Calculated properties

trigonal HfZr$_{2}$CN$_{2}$ in P$\bar{3}$m1 by GGA-PBE → V/N 12.4 Å^3/atom
WHfSi in I4mm by rSCAN → mean density of states in a window of roughly ±0.2 eV centred on E$_{F}$ 0.374 states/eV per atom, average Fermi velocity 4.433 10⁵ m/s
trigonal Ga$_{2}$AlN$_{3}$ in P3m1 by PET-OMAD-S (machine-learned potential) → B$_{0}$ 185 GPa
fcc Ca in Fm-3m by r²SCAN → V/N 43.4 Å^3/atom; vs lab value: volume 43.34 Å³/atom (diffraction)
tetragonal Ag$_{2}$CuAl in I$\bar{4}$m2 by EAM (force field) → elastic stiffness c44 53.50 GPa, Voigt-Reuss-Hill Poisson ratio ν$_{VRH}$ 0.361, polycrystalline longitudinal sound velocity 4.647 km s⁻¹, S-wave velocity of the polycrystalline material 2.167 km s⁻¹, elastic-constant Debye temperature T$_{D}$ 289.4 K
rhombohedral ordered Ga$_{0.5}$Al$_{0.5}$N in R3m by rev-vdW-DF2 → average electron effective mass 0.22 m_e
hexagonal LaBr$_{3}$ in P6$_{3}$/m by GGA-PBEsol (remark: without LO-TO splitting) → maximum zone-center phonon frequency (no LO-TO splitting) 156 cm^-1
cubic ordered CuI$_{0.75}$Br$_{0.25}$ in P$\bar{4}$3m by GGA-PBEsol → harmonic average of the effective mass of holes over crystal directions 0.386 m_e, shear modulus (VRH average) 15.16 GPa, polycrystalline Young's modulus (Hill) 41.28 GPa, maximum phonon frequency at Γ (simulation cell) 157.1 cm^-1, alloy formation enthalpy from the F$\bar{4}$3m parent compounds CuBr and CuI 6.421 meV atom⁻¹, Voigt-Reuss-Hill Poisson ratio ν$_{VRH}$ 0.361
rhombohedral CuInSe$_{2}$ in R$\bar{3}$m by GGA-PBEsol (remark: without LO-TO splitting) → maximum zone-center phonon frequency (no LO-TO splitting) 323 cm^-1; vs lab value: CuInSe2 (I-42d): highest zone-centre phonon 212 cm⁻¹ (unpolarised far-infrared reflectivity)
zincblende InP in F$\bar{4}$3m, 4 GPa by PET-OMAD-S (machine-learned potential) (remark: without LO-TO splitting) → maximum zone-center phonon frequency (no LO-TO splitting) 318 cm^-1; vs lab value: InP (zinc blende, F-43m) at ambient pressure: highest zone-centre phonon 302 cm⁻¹ (confocal micro-Raman)
tetragonal Na$_{2}$HgO$_{2}$ in I4/mmm, (001)-plane biaxial strain: -3% by PBE+D3 → V/N 15.1 Å^3/atom; vs lab value: unstrained Na2HgO2 (I4/mmm): volume 15.58 Å³/atom (diffraction)
orthorhombic SrSi in Cmcm, with the lattice vectors of CaSi by GGA-PBEsol (remark: doubtful) → average Fermi velocity 3.403 10⁵ m/s